Calculated properties

Within HSE, Li₂HgSnSeTe₃ (space group Cm, monoclinic) is found to have a calculated smallest direct gap of 1.259 eV and a hole mass (harmonic mean over directions) of 0.352 m_e.

Within N12, SrGeNb₂O₈ (space group C2/m, monoclinic) ((001) biaxial strain, ε = -3%) is found to have a calculated smallest direct gap of 4.337 eV.

CaZrPbO₅ (space group P1̄, triclinic) (uniaxial strain ε = +2.4% along [100]) was studied in rev-vdW-DF2, where its calculated smallest direct gap equals 1.597 eV.

Cu₃AgCl₄ (space group I4̄2m, tetragonal) ((001) biaxial strain, ε = -0.8%) was studied in GFN1-xTB (tight binding), where its calculated smallest direct gap equals 1.681 eV.

Li₂MgGeTe₄ (space group I4̄, tetragonal) was studied in GGA-PBEsol, where its calculated smallest direct gap equals 1.317 eV.

ZnIn₂TiO₆ (space group R3, rhombohedral) (uniaxial strain ε = -3% along [0001]) was studied in GGA-PBEsol, where its calculated smallest direct gap equals 2.524 eV.

KClF₂ (space group C2/m, monoclinic) was studied in GGA-PBEsol, where its calculated smallest direct gap equals 3.502 eV.

SrSnF₆ (space group P312, trigonal) ([112̄0], [11̄00] shear strain component = +1.8%) was studied in r²SCAN, where its calculated smallest direct gap equals 6.608 eV.

Within r²SCAN+D3(BJ), NaTlO (space group R3̄m, rhombohedral) is found to have a calculated smallest direct gap of 1.830 eV.

SiGe (space group R-3m) (+1.5% biaxial strain in the (0001) plane) was studied in HSE, where its calculated smallest direct gap equals 0.982 eV.

Ag₂Ga₂GeO₆ (space group C2/m, monoclinic) (under 9 GPa pressure) was studied in HSE, where its calculated smallest direct gap equals 2.717 eV.

Sn₈SSe₃Te₄ (space group R3̄m, rhombohedral) (constrained to the Pb₈SSe₃Te₄ lattice) was studied in r²SCAN (remark: doubtful: the gap is so narrow that the bands may be crossed or inverted), where its calculated smallest direct gap equals 0.056 eV.

Measurements on MgZnO2 (alloy, P63mc) find a band gap of 4.5 eV (film). Within GW (G0W0@PBE), MgZnO₂ (space group R3m, rhombohedral) is found to have a calculated smallest direct gap of 3.413 eV.

NaLiIn2Se4 (space group I-4) (on the lattice of NaLiGa2Se4) was studied in HSE, where its calculated smallest direct gap equals 2.690 eV.

Within DSH, Rb₂LiBi (space group Cmcm, orthorhombic) ((001) biaxial strain, ε = -1%) is found to have a calculated smallest direct gap of 1.454 eV.

SrSc2O4 (space group P21/m) was studied in r²SCAN, where its calculated smallest direct gap equals 4.566 eV.

Measurements on Ta2O5 (Amm2) find a band gap of 4.0 eV (powder, diffuse reflectance). Within r²SCAN+rVV10, Ta₂O₅ (space group Pmmn, orthorhombic) is found to have a calculated smallest direct gap of 3.414 eV.

Within DD-r²SCANH, Ca₂SF₂ (space group P3̄m1, trigonal) is found to have a calculated smallest direct gap of 5.920 eV.

Within HSE, KNaSbH (space group P3m1) is found to have a calculated smallest direct gap of 1.858 eV and a hole mass (harmonic mean over directions) of 0.643 m_e.

Tl₃VSe₄ (space group I4̄3m, cubic) was studied in TM, where its calculated smallest direct gap equals 1.592 eV.

Within B1WC, AgC2N3 (space group Pnma) (-3% uniaxial strain along [001], other dimensions held) is found to have a calculated smallest direct gap of 5.042 eV.

When TiO2 (anatase, I41/amd) is measured, the smallest direct gap is 3.5 eV. baddeleyite TiO₂ was studied in QSGW, where its calculated smallest direct gap equals 4.552 eV.

When unstrained CdSiP2 (I-42d) is measured, the smallest direct gap is 2.65 eV (298 K). CdSiP₂ chalcopyrite (+1.5% axial strain along [100] at fixed cross-section) was studied in N12, where its calculated smallest direct gap equals 1.520 eV.

Experiment gives unstrained GeO2 (hexagonal, quartz type, P3121) a band gap of 6.6 eV. hexagonal GeO₂ (uniaxial strain ε = -0.8% along [11̄00]) was studied in HSE, where its calculated smallest direct gap equals 5.528 eV.

As measured, unstrained BaO (NaCl type, Fm-3m) has a smallest direct gap of 3.98 eV (single crystal, 2 K, direct gap at X point). NiAs-type BaO (space group P6₃/mmc, hexagonal) (uniaxial strain ε = -2.4% along [11̄00]) was studied in GGA-PBEsol, where its calculated smallest direct gap equals 2.418 eV.

Within HSE, ScInGa2N4 (space group P3m1) is found to have a calculated smallest direct gap of 2.226 eV.

Within HSE, YZn₃N₃ (space group P6₃/mmc, hexagonal) is found to have a calculated smallest direct gap of 1.823 eV.

Within MS0, Na₂TlInF₆ (space group R3, rhombohedral) ([0001], [112̄0] shear strain component = +3%) is found to have a calculated smallest direct gap of 4.586 eV.

Sc₂InAlN₄ (space group P3m1, trigonal) was studied in HSE, where its calculated smallest direct gap equals 2.893 eV.

In4GaAlN6 (space group P3m1) was studied in GGA-PBEsol, where its calculated smallest direct gap equals 0.246 eV.

Measurements on unstrained PbSe (rocksalt, Fm-3m) find a smallest direct gap of 0.29 eV (300 K). Within M11, rock-salt PbSe ([110], [001] shear strain component = +1.5%) is found to have a calculated smallest direct gap of 4.820 eV.

Within HSE, ScInAl₂N₄ (space group R3̄m, rhombohedral) is found to have a calculated smallest direct gap of 3.617 eV.